Calculated properties

tetragonal La₂Rh₄NiPdB₂ (space group #139), ε = +3% along [001], all other strain components zero by DFT (PBEsol) -> DOS within ~0.2 eV of EF 0.203 states/eV per atom, strain energy per atom 11.21 meV atom⁻¹, uniaxial tensile stress (negative in compression) 7.691 GPa
B20 MnSi (space group #198) by hybrid DFT (HSE06) (remark: doubtful; without LO-TO splitting) -> highest optical phonon frequency at Γ 417 cm^-1; vs measured: highest zone-centre phonon = 452 cm⁻¹ (single crystal, 17 K, Raman scattering)
rhombohedral InGa₂BP₄ (space group #160), -0.5% (0001) biaxial strain by PET-OMat-S (machine-learned potential) -> wavenumber of the lowest-lying optical phonon at the Brillouin zone centre (negative if imaginary) 49.42 cm^-1
orthorhombic Ca₂Co₄B₄ON (space group #65), uniaxial [100] strain of +2.4% by DFT (PBEsol) (remark: without LO-TO splitting) -> highest optical phonon frequency at Γ 1207 cm^-1
trigonal Y₂HfN₃ (yttrium hafnium nitride) (space group #164) by mTASK -> DOS within ~0.2 eV of EF 0.161 states/eV per atom
tetragonal intermetallic NiCu₄ (space group #87), +1.2% (001) biaxial strain by DFT (PBEsol) -> wavenumber of the lowest-lying optical phonon at the Brillouin zone centre (negative if imaginary) 167.9 cm^-1
orthorhombic intermetallic Pt₅Ag (space group #65) by EAM (force field) -> bulk elastic modulus 265 GPa
cubic BaWF₆ (barium tungsten fluoride) (space group #225), uniaxial [001] strain of -1% by DFT (r2SCAN) -> V/N 23.4 Å³/atom
rhombohedral RbK₄CuSb₂ (rubidium potassium copper antimonide) (space group #166) by DFT (r2SCAN) -> electron band mass 0.22 mₑ
NbNi5 (space group P-62m) by hybrid DFT (HSE06) -> DOS within ~0.2 eV of EF 0.569 states/eV per atom, G_VRH 74.17 GPa, Hill Young's modulus EH 200.4 GPa, C11 322.5 GPa, C12 196.6 GPa, C13 145.9 GPa
Mn₂AlB₂ MAB phase by MACE-MPA-0 (machine-learned potential) (remark: without LO-TO splitting) -> highest optical phonon frequency at Γ 796 cm^-1
hexagonal CsScO₂ (cesium scandium oxide) (space group #194) by DFT-LDA -> θD from elastic constants 432.4 K
cubic CuAg₇P₄ (copper silver phosphide) (space group #215) by DFT (PBEsol) -> ΔEf 0.14 eV/atom
monoclinic ordered Sc₂P₀.₅As₀.₅Bi (space group #10) by hybrid DFT (HSE06) -> V/N 22.9 Å³/atom
hexagonal intermetallic PtCu₂Sn₂ (space group #187) by PET-MAD-S 1.6 (machine-learned potential) -> V/N 18.2 Å³/atom
Mg4STe3 (space group R3m) by DFT (r2SCAN) -> ρ 3.453 g/cc, avg. NN distance rNN 2.661 Å, lattice parameter a 4.423 Å, cell length c 43.60 Å, average distance from the Mg site to its 4 nearest neighbors 2.719 Å